DFT results

When alpha-N (Pa-3) is calculated with HSE06+D3, the computed smallest direct gap is 9.606 eV and the energy relative to the P63/mmc structure is -7.11 meV/atom. In the lab, N2 (Pa-3) shows an optical gap of 8.5 eV (film, 6 K, VUV absorption).

When CuGa2Te4 (Fmm2) is calculated with HSE06, the density of states within about 0.4 eV of the Fermi level is 0.385 states/eV per atom.

We ran r2SCAN on Rb3RhO4 (I4/mmm) (remark: doubtful: the gap is so narrow that the bands may be crossed or inverted) and found that its computed band gap is 0.11 eV.

When CrPd9Au2 (I4/mmm) (ordering with I4/mmm symmetry, 56% of pairs unlike) is calculated with r2SCAN, the volume is 15.3 Å³ per atom.

When SrCa2Cr3Ni3P6 (F222) is calculated with r2SCAN, the longest distance from Sr to its first shell of neighbours is 3.416 Å.

We ran r2SCAN on AlLu2TaO7 (Cmcm) and found that its formation energy is -3.22 eV per atom.

We ran r²SCAN+D3(BJ) on NO2 (P-1) (external pressure of 6 GPa) (remark: doubtful) and found that its hole mass (harmonic mean over directions) is 1.045 m_e.

When YBa2Au3O6 (P4/mmm) (lattice parameters set to YBa2Cu3O6 values) is calculated with mBEEF (remark: doubtful), the density of states within about 0.4 eV of the Fermi level is 0.145 states/eV per atom.

When Ni3In (Pm-3m) (+3% shear, axes [001] and [110]) is calculated with OFR2, the computed band gap is 0.00 eV. In experiments on unstrained Ni3In (P63/mmc), the band gap is 0 eV (a metal, no gap).

When Li2ZnTi3O8 (P213) is calculated with r²SCAN50, the computed smallest direct gap is 8.451 eV.

When Kr (Fm-3m) is calculated with MS-PBEl, the electron effective mass is 0.55 electron masses. In experiments on Kr (solid, Fm-3m), the electron mass is 0.5 m_e (from Wannier series of methyl iodide impurity, impurity absorption spectra).

We ran PBEsol on Ni2Cu (P2/m) and found that its density of states within about 0.2 eV of the Fermi level is 1.266 states/eV per atom, its spin polarisation near the Fermi level is -58.23 % and its largest spin moment on one atom is 0.487 μB.

We ran HSE06@PBE on HfWO5 (Pm) ((001) plane strained biaxially by +2%, remaining dimensions unchanged) and found that its computed smallest direct gap is 3.365 eV.

We ran LDA on PbCdSe2 (Pmc21) and found that its hole mass (harmonic mean over directions) is 0.583 m_e.

When Rb2MgIBr3 (Immm) (external pressure of 1.5 GPa) is calculated with PBEsol, the median energy of the optical transitions is 7.842 eV.

When NiCu4Al2 (R-3m) (+2.4% axial strain in the [11-20] direction) is calculated with EAM (force field), the volume is 13.2 Å³ per atom.

When NbCo3NiAg (Cc) is calculated with r2SCAN, the density of states within about 0.4 eV of the Fermi level is 0.843 states/eV per atom, the spin polarisation near the Fermi level is -39.09 % and the largest spin moment on one atom is 1.734 μB.

When Rb2CdGeTe4 (I-42m) is calculated with BEEF-vdW, the volume is 38.4 Å³ per atom.

We ran r2SCAN on In2CS (I-42d) (+4.5% axial strain in the [110] direction) and found that its onset of strong absorption (10 per μm) is 2.445 eV, its reflectance at 589 nm is 26.58 %, its refractive index at 589 nm is 3.091, its extinction coefficient at 589 nm is 0.322, its refractive index at 193 nm is 1.904 and its extinction coefficient at 193 nm is 1.936.

When TaTcIrAl (P4/nmm) is calculated with PBEsol (remark: doubtful), the density of states within about 0.4 eV of the Fermi level is 0.264 states/eV per atom.

We ran GFN1-xTB (tight binding) on ordered Sn0.2Ge0.8 (R-3m) and found that its volume is 25.9 Å³ per atom.

We ran HSE06 on NiAs-type BaO (P63/mmc) (-2% biaxial strain in the (10-10) plane) (remark: doubtful: two programs disagree under PBEsol) and found that its hole mass (harmonic mean over directions) is 0.914 m_e.

We ran r2SCAN on GeS2 (I-42d) (biaxially strained by +1% in the (100) plane) and found that its computed band gap is 2.99 eV. As measured, unstrained GeS2 (phase not stated) has a band gap of 3.4 eV.

We ran LDA on Ge (C2/m) and found that its lowest optical phonon at the zone centre (negative if imaginary) is 51.65 cm⁻¹.

We ran PBEsol on UPb3 (P4/mmm) and found that its density of states within about 0.4 eV of the Fermi level is 1.876 states/eV per atom and its largest spin moment on one atom is 2.351 μB. Measurements on UPb3 (Pm-3m) find an ordered moment of 1.7 μB (polycrystal, for U, 4.2 K, powder neutron diffraction).

When Pb4CdS5 (I4/mmm) is calculated with PBEsol (remark: without LO-TO splitting), the highest zone-center phonon is 277 cm⁻¹.

When Ta2MoO8 (Cmm2) is calculated with WC (remark: doubtful: it includes the strain energy of another functional's geometry), the formation energy is -2.52 eV per atom.

When GeSi5 (P3m1) (-1.2% uniaxial strain along [11-20]) is calculated with GFN1-xTB (tight binding), the volume is 22.2 Å³ per atom.

When Ba2Sc2Sn2O (I4/mmm) (on the lattice of Ba2Y2Sn2O) is calculated with PBEsol, the reflectance at 589 nm is 41.59 %, the refractive index at 589 nm is 2.817, the extinction coefficient at 589 nm is 2.173, the refractive index at 193 nm is 1.053 and the extinction coefficient at 193 nm is 1.332.

We ran EAM (force field) on Pt4PdNi7 (P-1) (remark: without LO-TO splitting) and found that its highest zone-center phonon is 270 cm⁻¹.

When CuSnO2 (C2/m) (biaxially strained by -4.5% in the (010) plane) is calculated with HSE06+D3(BJ), the computed band gap is 1.79 eV.

When Ag2TeCl6 (R-3) is calculated with LC-ωPBE, the computed smallest direct gap is 8.138 eV.